Task: estimate the r2SCAN result for monoclinic Eu2SiS4 in P21/m, no. 11.
Answer: largest spin moment on one atom 6.925 μB

Q: What does r2SCAN give for the (010) surface of W2MoVO8 in Cmm2 (6.8 Å film)?
A: The largest spin moment on one atom is 1.417 μB.

Q: What does PBEsol give for monoclinic NiWO4 in P2/c, no. 13 (remark: not the ground state)?
A: The largest spin moment on one atom is 1.528 μB.
In experiments on it, the ordered moment is 2.25 μB (single crystal, for Ni, single-crystal neutron diffraction).

Q: What does r2SCAN give for the rhombohedral KRhF6(11-20) surface in R-3, no. 148 (11.2 Å film)?
A: The largest spin moment on one atom is 1.117 μB.

Task: estimate the HSE06 result for In_Pb in a sheet of CaPb2O2Cl2 (1 in 10) (remark: doubtful).
Answer: largest spin moment on one atom 0.161 μB

Task: estimate the PBEsol+SOC result for trigonal BaMnWO6 in P312, no. 149.
Answer: largest spin moment on one atom 2.702 μB and largest orbital moment on one atom, in size 0.024 μB

Task: estimate the PBEsol result for the (100) surface of SmRhO3 in Pnma (5.7 Å film).
Answer: largest spin moment on one atom 5.040 μB

Task: estimate the HSE06 result for monoclinic CsCo3O6 in C2/m, no. 12.
Answer: largest spin moment on one atom 0.613 μB

Q: What does r2SCAN give for TiAl2Cl8 in C2/c?
A: The largest spin moment on one atom is 1.641 μB.

Q: What does HISS give for the tetragonal LaRuFeP2(1 0 0) surface in I-4m2, no. 119 (3.9 Å film)?
A: The largest spin moment on one atom is 2.491 μB.

Q: What does r2SCAN give for rhombohedral Mn3Fe4 in R3m, no. 160 (remark: not the ground state; doubtful)?
A: The largest spin moment on one atom is 3.720 μB.

Q: What does r2SCAN give for monoclinic Cu2Ti3O8 in C2/m, no. 12 (remark: not the ground state)?
A: The largest spin moment on one atom is 0.682 μB.